DFT results

1. monoclinic benzene (C6H6) [P21/c], pressurized to 1.5 GPa: r2SCAN+D3(BJ) atomic volume 8.2 A^3/atom [lab value: C6H6 (P21/c) at ambient pressure: volume 8.51 Å³/atom (296 K, diffraction)]
2. bismuth sulfide (Bi3S4) [R-3m]: rVV10 atomic volume 27.1 A^3/atom
3. LaMnNP [P4/nmm], no spin: r²SCAN atomic volume 14.7 A^3/atom
4. Mg-Ti-Co compound MgTi4Co5 [P4/mmm]: GGA-PBEsol atomic volume 12.8 A^3/atom
5. carbon diselenide [P42/mnm], pressurized to 0.5 GPa: HSE06+D3 atomic volume 31.4 A^3/atom
6. Sn9Ge3Si8 [C2], +1% strain applied along the [001] axis: PET-MAD-S 1.6+D3(BJ) (machine-learned potential) atomic volume 26.6 A^3/atom
7. C14H8ClNO2 [P212121], pressurized to 3 GPa: rVV10 atomic volume 9.0 A^3/atom [lab value: C14H8ClNO2 (P212121) at ambient pressure: volume 10.99 Å³/atom (294 K, diffraction)]
8. rhodium germanide (Rh5Ge) [C2/m], (001) biaxial strain, ε = +3%: r²SCAN atomic volume 14.3 A^3/atom
9. Ta4C3P [R-3m]: GGA-PBEsol atomic volume 12.1 A^3/atom
10. Ca-La-Au-Ga compound CaLaAuGa [F-43m]: GGA-PBEsol atomic volume 24.7 A^3/atom
11. α-nickel molybdate, (100) biaxial strain, ε = +2.4%: GGA-PBEsol atomic volume 12.2 A^3/atom
12. K5HCl4 [R-3m]: r²SCAN atomic volume 29.6 A^3/atom
13. Au-Cu compound Au2Cu3 [R-3m]: PET-OMAD-S (machine-learned potential) atomic volume 14.0 A^3/atom
14. Ga4SnSb2Se [I-42m]: MACE-MPA-0 (machine-learned potential) atomic volume 28.9 A^3/atom
15. V-Fe-Ga compound VFeGa [I4mm]: r²SCAN atomic volume 12.2 A^3/atom
16. MoReS2Te2 [Imm2], +0.8% biaxial strain in the (001) plane: r²SCAN atomic volume 22.3 A^3/atom
17. C18H12N4 [P-1], at 0.5 GPa: HSE06+D3 atomic volume 10.4 A^3/atom [lab value: C18H12N4 (P-1) at ambient pressure: volume 11.19 Å³/atom (295 K, diffraction)]
18. HfZrSi2C4 [P3m1], (0001) biaxial strain, ε = +3%: r²SCAN atomic volume 13.8 A^3/atom
19. Y4P3Bi [Pm-3m]: DFT-LDA atomic volume 23.5 A^3/atom
20. fcc copper: WC atomic volume 11.5 A^3/atom [lab value: volume 11.81 Å³/atom (diffraction)]
21. Zr-Al compound Zr5Al3 [I4/mcm], -0.75% strain applied along the [001] axis: GGA-PBEsol atomic volume 20.0 A^3/atom
22. strontium tin selenide (SrSn2Se3) [Immm]: GGA-PBEsol atomic volume 27.8 A^3/atom
23. Ga2Al2N3P [R3m], +1% biaxial strain in the (0001) plane: PET-MAD-S 1.6 (machine-learned potential) atomic volume 12.9 A^3/atom
24. SrBr2 [R-3m]: rev-vdW-DF2 atomic volume 36.3 A^3/atom [lab value: SrBr2 (P4/n): volume 32.22 Å³/atom (diffraction)]